Crystal	Symmetry	Case	Method	Remark	Result	observed
SnSSe	#10	+3% axial strain along [001] at fixed cross-section	PBE+D3	-	calculated band gap E$_g$ 0.65 eV	SnSSe (alloy, P-3m1): band gap 1.59 eV (nanostructure, diffuse reflectance)
L12 LaSn$_3$	#221	-	PBEsol	doubtful	density of states within about 0.2 eV of the Fermi energy 0.583 states/eV per atom; average band velocity magnitude at E$_F$ 5.644 10⁵ m/s	-
CO$_2$	#180	-	WC	-	effective mass of electrons 1.15 m0	-
Pb2Ge5Si5	P3m1	+1.6% biaxial strain in the (0001) plane, other dimensions held	LAK	-	density of states within about 0.4 eV of the Fermi energy 0.051 states/eV per atom	-
MnBr$_2$	#12	shear strain of +1.5% between the [010] and [001] directions	rev-vdW-DF2	-	maximum spin magnetic moment on a single atom 4.369 μB; strain-induced change in total energy 0.109 meV/atom; τ 0.090 GPa	unstrained MnBr2 (CdI2 type, P-3m1): ordered moment 5 μB (for Mn)
ZrFe4Sb2	P42/mnm	-	PBE	-	atomic volume 16.0 Å3/atom	-
NaCoF$_4$	#65	biaxial ε$_∥$ = -1.5%, (001) plane	PBEsol	-	atomic volume 12.5 Å3/atom	-
Cd2SSe	P-4m2	-	PBEsol	-	atomic volume 26.5 Å3/atom	-
GaB$_4$P$_5$	#8	shear strain of +1.2% between the [001] and [010] directions	PBE	-	calculated band gap E$_g$ 0.47 eV	-
SnOS	P213	-	HSE06@PBE	-	calculated direct gap E$_g$,dir 1.156 eV	-
Sn5Ge11	P3m1	-	r2SCAN	-	unit cell dimension a 4.202 Å; c lattice constant 27.76 Å; ρ 5.447 g cm⁻³; mean nearest-neighbour distance 2.545 Å	-
BiSbSe$_2$Te	-	ultrathin sheet	GLLB-SC	-	calculated band gap E$_g$ 1.69 eV	-
AgNO$_3$	#167	-	PBE	-	softest optical mode frequency at q = 0 (negative if unstable) 34.48 cm⁻¹; orientationally averaged electronic relative permittivity ε$_r$,∞ 3.620; n$_{avg}$ (long-wavelength limit, mean over directions) 1.903	AgNO3 (Pbca): refractive index 1.744 (293 K)
AlB$_3$As$_4$	#25	at 1.5 gigapascals	LDA	doubtful: the gap is so narrow that the bands may be crossed or inverted	calculated direct gap E$_g$,dir 0.401 eV	-
Ge$_3$Si	#10	-	PBE	-	calculated band gap E$_g$ 0.00 eV	-
Ni$_3$Cu$_3$Al$_2$	#115	biaxial ε$_∥$ = -0.5%, (110) plane	PBEsol	-	atomic volume 11.3 Å3/atom	-
ZnV2O4	I41/amd	+2.4% uniaxial strain along [110], other dimensions held	PET-OMat-S (machine-learned potential)	doubtful	strain-induced change in total energy 4.118 meV/atom; stress along the uniaxial loading direction (positive for tension) 4.747 GPa	-
Pt$_2$NiAg$_2$Cu$_7$	#47	at 16 gigapascals	r2SCAN	doubtful: the average over energy may be far from the value at the Fermi level itself, and can even change the other way	density of states within about 0.4 eV of the Fermi energy 0.403 states/eV per atom	-
Ti$_3$Cu$_2$Al$_2$	#107	biaxial ε$_∥$ = -1.5%, (001) plane	PBEsol	-	density of states within about 0.2 eV of the Fermi energy 0.717 states/eV per atom; strain-induced change in total energy 3.192 meV/atom; ⟨σ$_∥$⟩ (tension positive) -2.139 GPa	-
CsY2CuS4	Cmcm	-	r2SCAN+rVV10	-	atomic volume 23.9 Å3/atom	-
Cu$_4$Cl$_3$Br	#123	-	PBEsol	-	ΔE$_f$ 0.04 eV per atom	-
GeBiInTe$_4$	#119	-	PBE	doubtful	density of states within about 0.2 eV of the Fermi energy 0.295 states/eV per atom	-
ZnS	P63/mmc	-	PBE+D3(BJ)	doubtful: it includes the strain energy of another functional's geometry	energy relative to the P63mc (form 1) phase 275.7 meV/atom	-
Mg$_2$Cd$_4$ZnHgTe$_8$	#44	biaxial ε$_∥$ = -1%, (001) plane	PBE	-	longest Te bond length in the first coordination shell 2.868 Å; out-of-plane strain normal to (001) 1.267 %	-